Simulation summary

## Na2HfTeO6 [R-3]
HSE06 results
remark: without LO-TO splitting
highest Γ-point phonon frequency: 885 cm-1

## W<sub>2</sub>BiCuO<sub>8</sub> [No. 1], +1% biaxial strain parallel to (001), zero out-of-plane strain
OFR2 results
computed bandgap: 1.27 eV
experimental value: unstrained W2BiCuO8 (P1): band gap 1.8 eV (powder, UV-visible absorption)

## GaAlSc [No. 63]
WC results
cell volume per atom: 18.0 Å³ per atom

## Zn2PbBeS4 [I-42m, No. 121], in the unit cell of BeHgZn2S4
HSE06 results
computed direct gap E<sub>g</sub>,dir: 2.384 eV

## CsKMg2Sb2 [P4mm]
PET-OMat-S+D3(BJ) (machine-learned potential) results
second-order elastic constant C<sub>44</sub>: 7.51 GPa
ν (Hill average): 0.264
polycrystalline longitudinal sound velocity: 3.122 km/s
transverse acoustic velocity v<sub>T</sub> in polycrystalline form: 1.769 km/s
θ<sub>D</sub>^el: 181.7 K

## MgGeTeO6 [P312]
SevenNet-l3i5+D3(BJ) (machine-learned potential) results
lowest zone-centre optic mode frequency (negative when imaginary): 140.7 cm-1

## IrSi2 [Pnnm]
r²SCAN+rVV10 results
cell volume per atom: 15.5 Å³ per atom

## Ga<sub>5</sub>MgO<sub>8</sub> [No. 216]
HISS results
computed bandgap: 0.00 eV

## Li<sub>3</sub>K<sub>2</sub>I<sub>5</sub> [No. 12]
LDA results
bulk modulus B<sub>0</sub>: 19 GPa

## Ni<sub>2</sub>LaMgP<sub>2</sub> [No. 164], (11-20)-plane biaxial strain: -0.5%
r2SCAN results
out-of-plane strain normal to (11-20): 0.354 %

## molybdenum monoarsenide (MoAs) [No. 187]
PET-OMat-S (machine-learned potential) results
cell volume per atom: 16.3 Å³ per atom

## HfTiSSe<sub>3</sub> [No. 156], pressurized to 1.5 GPa
HSE12 results
remark: doubtful
computed direct gap E<sub>g</sub>,dir: 0.980 eV

## cadmium orthogermanate (Cd<sub>2</sub>GeO<sub>4</sub>) [No. 12]
r²SCANh results
computed direct gap E<sub>g</sub>,dir: 1.915 eV

## Hf<sub>2</sub>OS [No. 194]
HSE06 results
remark: doubtful: it includes the strain energy of another functional's geometry
formation energy per atom: -1.71 eV/atom

## PtPdCa<sub>2</sub> [No. 225]
PBEsol results
cell volume per atom: 20.4 Å³ per atom

## Nb<sub>2</sub>HfSe<sub>6</sub> [No. 162]
r²SCAN+D3(BJ) results
density of states within about 0.2 eV of the Fermi energy: 0.518 states/eV per atom

## Al<sub>4</sub>Ag<sub>3</sub>Zn<sub>5</sub> [No. 8]
SevenNet-l3i5 (machine-learned potential) results
polycrystalline shear modulus in the Voigt-Reuss-Hill approximation: 14.13 GPa
E<sub>Hill</sub>: 39.84 GPa
ω<sub>max</sub>(Γ) of the simulation cell: 251.4 cm-1
ν (Hill average): 0.410
polycrystalline longitudinal sound velocity: 3.805 km/s
transverse acoustic velocity v<sub>T</sub> in polycrystalline form: 1.488 km/s

## V4InSnC2 [P-6m2]
r²SCAN+SOC results
cell volume per atom: 13.3 Å³ per atom

## Al<sub>2</sub>Zn<sub>3</sub>Y [No. 191]
PET-OMat-S (machine-learned potential) results
remark: without LO-TO splitting
highest Γ-point phonon frequency: 318 cm-1

## Pt<sub>4</sub>Se<sub>3</sub>S [No. 121]
r²SCAN+rVV10 results
remark: doubtful
harmonic mean of the directional hole effective masses: 0.629 mₑ

## AgAuPtY [No. 119]
r²SCAN+rVV10 results
computed bandgap: 0.00 eV

## BaLa2SnO6 [R3]
r2SCAN results
lattice parameter a: 6.101 Å
c: 15.73 Å
crystal density: 6.188 g/cm3
avg. NN distance r<sub>NN</sub>: 2.204 Å
min. O–1NN distance: 2.092 Å
longest O bond length in the first coordination shell: 2.535 Å

## BiFe<sub>2</sub>SbO<sub>8</sub> [No. 71], under uniaxial strain of +1.6% in the [100] direction
r²SCAN+rVV10 results
net spin moment: 0.00 μB/atom

## RbRhTe2 [R-3m]
SevenNet-0 (machine-learned potential) results
polycrystalline shear modulus in the Voigt-Reuss-Hill approximation: 12.43 GPa
E<sub>Hill</sub>: 33.81 GPa
second-order elastic constant C<sub>11</sub>: 66.28 GPa
second-order elastic constant C<sub>12</sub>: 35.90 GPa
second-order elastic constant C<sub>13</sub>: 29.54 GPa
second-order elastic constant C<sub>33</sub>: 47.98 GPa

## WAs2 [P6422]
PBEsol results
cell volume per atom: 15.9 Å³ per atom

## 3R-tungsten disulfide, under uniaxial strain of +0.5% in the [11-20] direction
rev-vdW-DF2 results
E<sub>strain</sub>: 0.285 meV/atom
longitudinal stress in uniaxial tension (+) or compression (−): 1.116 GPa

## BaMgB2O5 [C2], -1% biaxial strain in the (100) plane
PBEsol results
lowest zone-centre optic mode frequency (negative when imaginary): 112.8 cm-1

## Pt3Rh [Pm-3m], at 6 GPa
HSE12s+SOC results
cell volume per atom: 14.4 Å³ per atom

## FeSi [R-3m]
PBEsol results
cell volume per atom: 10.2 Å³ per atom

## Hf2BSe [R3m]
PBEsol results
crystal density: 11.25 g/cm3
avg. NN distance r<sub>NN</sub>: 2.456 Å
lattice parameter a: 3.483 Å
c: 18.82 Å
average distance from the B site to its 6 nearest neighbors: 2.364 Å

## rhombohedral Bi [R-3m]
PBEsol results
remark: doubtful
density of states within about 0.4 eV of the Fermi energy: 0.248 states/eV per atom

## Co<sub>3</sub>Ge [No. 221]
HSE12s results
density of states within about 0.4 eV of the Fermi energy: 0.265 states/eV per atom
spin polarization around the Fermi energy: 4.02 %
highest spin moment of any atom: 1.827 μB